DFT-PBEsol run on ZnSbTe in Pmn21 (remark: without LO-TO splitting) finished: highest zone-center phonon frequency = 167 cm-1
DFT-PBEsol run on orthorhombic AlBAsSb in Pmm2 finished: formation energy = 0.18 eV/atom
DFT-HSE06 run on tetragonal silicon disulfide in I-42d, +1.6% biaxial strain in the (001) plane, other dimensions held finished: computed smallest direct gap = 4.470 eV
DFT-HSE06 run on Rb2AuCl in Cmcm, +1.2% uniaxial strain along [010] finished: lowest optical phonon at the zone centre (negative if imaginary) = 24.74 cm⁻¹
rVV10 run on 2H-molybdenum ditelluride, -0.5% uniaxial strain along [1-100] finished: lowest optical phonon at the zone centre (negative if imaginary) = 22.76 cm⁻¹, mean lattice thermal conductivity at 300 K = 14.44 W/(m K), lattice thermal conductivity across the c axis at 300 K = 20.46 W/(m K), lattice thermal conductivity along the c axis at 300 K = 2.403 W/(m K), mean lattice thermal conductivity at 300 K with a single isotope of each element = 15.34 W/(m K); vs lab value: unstrained MoTe2 (P63/mmc): thermal conductivity 19 W/(m K) (single crystal, in the basal plane, 300 K, beam-offset TDTR), thermal conductivity 2.5 W/(m K) (single crystal, along c, 300 K, TDTR)
DFT-PBEsol run on hexagonal LaCu2Ga3 in P6/mmm finished: elastic constant C33 = 181.2 GPa, elastic constant C44 = 66.74 GPa, Poisson's ratio (Hill average) = 0.282, longitudinal speed of sound in a polycrystal = 4.627 km/s, transverse speed of sound in a polycrystal = 2.548 km/s, elastic Debye temperature = 329.5 K
r²SCAN+D3(BJ) run on tetragonal ordered K0.5Rb0.5AlO2 in I-4 finished: static dielectric constant = 8.4
DFT-r2SCAN run on K2Li4BiAs in Pmm2 (remark: without LO-TO splitting) finished: highest zone-center phonon frequency = 429 cm-1
DFT-r2SCAN run on B1 cadmium sulfide, +4.5% uniaxial strain along [001], other dimensions held finished: energy relative to the unstrained cell = 14.58 meV/atom, uniaxial stress, positive in tension = 4.661 GPa
WC run on tetragonal ordered Mg0.25Hg0.75Te in P-4m2 (remark: doubtful: the gap is so narrow that the bands may be crossed or inverted) finished: computed band gap = 0.10 eV
DFT-PBEsol run on rhombohedral SrLa2HfO6 in R3 finished: lattice constant a = 5.981 Å, lattice constant c = 15.10 Å, density = 6.816 g/cm³, mean distance to the nearest neighbour = 2.184 Å
DFT-HSE06 run on LiZn2ScSe4 in I-42m, at 0.5 GPa finished: computed band gap = 3.20 eV
DFT-HSE06 run on monoclinic Rb2LuBiS4 in P2/m, at 4 GPa finished: computed band gap = 2.79 eV
DFT-PBEsol run on cubic MnCoNiMg in F-43m finished: net magnetic moment = 1.01 μB/atom
DFT-HSE06 run on cubic tungsten in Pm-3n, +2.4% biaxial strain in the (110) plane finished: density of states within about 0.2 eV of the Fermi level = 0.254 states/eV per atom, energy relative to the unstrained cell = 29.45 meV/atom, mean in-plane stress, positive in tension = 12.02 GPa
DFT-HSE06 run on monoclinic ordered In0.75Ga0.25P0.75As0.25 in Pm, -1.5% biaxial strain in the (001) plane finished: computed band gap = 1.23 eV
r²SCAN+SOC run on monoclinic Ti2MoTe6 in C2/m finished: density of states within about 0.4 eV of the Fermi level = 0.599 states/eV per atom
DFT-r2SCAN run on Cd8S2Te3Se3 in P1 finished: hole mass (harmonic mean over directions) = 0.298 m_e, highest zone-centre vibration of the computed cell = 262.9 cm⁻¹, energy of mixing from Cd4SSe3 and Cd4STe3 in the Pmn21 structure = 5.856 meV/atom
DFT-PBEsol run on tetragonal Y2CuZnAs2O2 in P-4m2, +1.6% biaxial strain in the (110) plane finished: density of states within about 0.2 eV of the Fermi level = 0.185 states/eV per atom, energy relative to the unstrained cell = 3.920 meV/atom, mean in-plane stress, positive in tension = 2.334 GPa
DFT-PBEsol run on CrVO4-type gallium phosphate in Cmcm finished: volume = 10.4 Å³/atom; vs lab value: GaPO4 (P3121): volume 12.60 Å³/atom (173 K, diffraction)
Stillinger-Weber (force field) run on rhombohedral ordered Hg0.2Zn0.8S0.2Se0.8 in R3m finished: volume = 23.2 Å³/atom
DFT-PBEsol run on tetragonal germanium dioxide in I-42d finished: volume = 16.1 Å³/atom; vs lab value: GeO2 (P42/mnm): volume 9.22 Å³/atom (diffraction)
DFT-r2SCAN run on SrMg2Zr2O7 in Imm2, on the lattice of SrMg2Ti2O7 finished: mean distance to the nearest neighbour = 2.047 Å, mean distance from the Zr site to its 5 nearest neighbours = 2.000 Å
vdW-DF-cx run on triclinic HfSnPtSe3S3 in P1 (remark: doubtful: it includes the strain energy of another functional's geometry) finished: energy of mixing from HfSnPtS6 and HfSnPtSe6 in the P312 structure = -3.518 meV/atom
MACE-MPA-0 (machine-learned potential) run on rhombohedral V3Mo3Ge2 in R32 finished: shear modulus (Hill average) = 99.53 GPa, Young's modulus (Hill average) = 254.4 GPa, elastic constant C11 = 311.5 GPa, elastic constant C12 = 120.8 GPa, elastic constant C13 = 131.8 GPa, elastic constant C33 = 331.2 GPa
DFT-PBEsol run on tetragonal CaNbNO2 in P4mm finished: volume = 13.4 Å³/atom
SevenNet-l3i5 (machine-learned potential) run on tetragonal SrAgZnSi2 in I-4m2 finished: bulk modulus = 65 GPa
DFT-HSE06 run on trigonal In4N2PAs in P3m1 finished: formation energy = 0.08 eV/atom
GFN1-xTB (tight binding) run on trigonal In5AlP4As2 in P3m1, +2.4% biaxial strain in the (0001) plane, other dimensions held finished: energy relative to the unstrained cell = 12.71 meV/atom, mean in-plane stress, positive in tension = 3.112 GPa
DFT-PBEsol run on Cs2NiF5 in P4/mmm finished: volume = 20.4 Å³/atom
optB88-vdW run on hexagonal SrCd2Al3 in P6/mmm finished: density of states within about 0.2 eV of the Fermi level = 0.434 states/eV per atom
DFT-r2SCAN run on trigonal PbGe8Si3 in P3m1 finished: volume = 23.4 Å³/atom